| Compound | Space group | Case | Functional | Remark | Result | lab value |
|---|---|---|---|---|---|---|
| TiWTc | Cmcm, orthorhombic | - | r2SCAN, with independent particles | - | film's extinction coefficient k at 248 nm 3.80; film's refractive index n at 248 nm 2.36 | - |
| K2NiO2 | I4/mmm, tetragonal | - | Boltzmann equation in r2SCAN+U | - | share of the lattice thermal conductivity that is tunnelling between modes at 300 K by the Boltzmann equation in r2SCAN+U 4.98 %; mean width of the phonons, as a share of their frequency, at 300 K by the Boltzmann equation in r2SCAN+U 3.86 % | - |
| YSnGe | Cmcm, orthorhombic | - | r2SCAN, with independent particles | - | film's extinction coefficient k at 365 nm 2.89; film's refractive index n at 365 nm 2.50 | - |
| Pd3Te4 | C2/m, monoclinic | (100) slab | r2SCAN+rVV10 | - | work function 4.95 eV | - |
| ThHf2N4 | Pnma, orthorhombic | - | HSE | - | net moment 0.00 μB/atom | - |
| D022 TiAl3 | I4/mmm, tetragonal | - | r²SCAN | - | shear modulus 97 GPa; Young's modulus 228 GPa | shear modulus 93 GPa (tI8, polycrystal, average of single-crystal constants), Young's modulus 215 GPa |
| CaFeF5 | P21/c, monoclinic | - | r²SCAN | without scattering by spins | lattice thermal conductivity along a at 300 K by the Boltzmann equation in r2SCAN 1.60 W/(m K); lattice thermal conductivity along b at 300 K by the Boltzmann equation in r2SCAN 1.83 W/(m K); lattice thermal conductivity along c at 300 K by the Boltzmann equation in r2SCAN 1.84 W/(m K); mean lattice thermal conductivity with one isotope of each element at 300 K by the Boltzmann equation in r2SCAN 1.77 W/(m K); lattice thermal conductivity in its best direction at 300 K by the Boltzmann equation in r2SCAN 1.88 W/(m K) | - |
| FeGa4 | Im-3m | - | G0W0 from PBEsol | - | lifetime of electrons at 2 eV by G0W0 from PBEsol 4.6 fs; inelastic mean free path of electrons at 2 eV by G0W0 from PBEsol 4.4 nm; inelastic mean free path of electrons at 5 eV by G0W0 from PBEsol 2.3 nm; lifetime of holes at 2 eV by G0W0 from PBEsol 6.9 fs; inelastic mean free path of holes at 2 eV by G0W0 from PBEsol 1.6 nm; ratio of majority to minority electrons' paths at 2 eV by G0W0 from PBEsol 1.8 | - |
| Sr3W2O9 | C2/c, monoclinic | - | r2SCANh, of the electrons alone, at long wavelengths | - | birefringence 0.111; refractive index 2.027 | - |
| sulvanite-type Cu3NbSe4 | - | - | HSE | - | calculated least direct gap 2.71 eV | smallest direct gap 2.45 eV (powder, optical absorption) |
| Ag4Mo5O17 | P-1, triclinic | - | r²SCAN | - | volume 13.8 Å³/atom | - |
| MgZn2Sb2 | P-3m1, trigonal | - | r²SCAN | - | net moment 0.00 μB/atom | - |
| CuCd3InS5 | P1, triclinic | - | r²SCAN | - | volume 23.6 Å³/atom | - |
| AgZnGaSe3 | Cm, monoclinic | temperature: 300 | HSE | - | lattice thermal conductivity in its best direction at 300 K by the Boltzmann equation in HSE06 3.33 W/(m K); mean lattice thermal conductivity with one isotope of each element at 300 K by the Boltzmann equation in HSE06 2.92 W/(m K); share of the heat-carrying phonons' scattering that is by four-phonon collisions at 300 K by the Boltzmann equation in HSE06 23.3 %; free path beyond which half of the heat is carried at 300 K by the Boltzmann equation in HSE06 122.7 nm; lattice thermal conductivity along a at 300 K by the Boltzmann equation in HSE06 2.62 W/(m K); lattice thermal conductivity along b at 300 K by the Boltzmann equation in HSE06 3.33 W/(m K) | - |
| Hg4Te3Se | Pmn21, orthorhombic | - | r2SCAN+rVV10 | - | energy of formation -0.17 eV/atom | - |
| SrGaSbO5 | C2/c, monoclinic | - | Boltzmann equation in the hybrid HSE06 | - | share of the lattice thermal conductivity that is tunnelling between modes at 300 K by the Boltzmann equation in HSE06 6.77 %; ratio of the best direction's lattice thermal conductivity to the worst's at 300 K by the Boltzmann equation in HSE06 1.70; lattice thermal conductivity in HSE06 at 300 K in the worst direction 4.71 W/(m K); mean width of the phonons, as a share of their frequency, at 300 K by the Boltzmann equation in HSE06 1.91 %; mean lattice thermal conductivity at 300 K by the Boltzmann equation in HSE06 5.83 W/(m K) | - |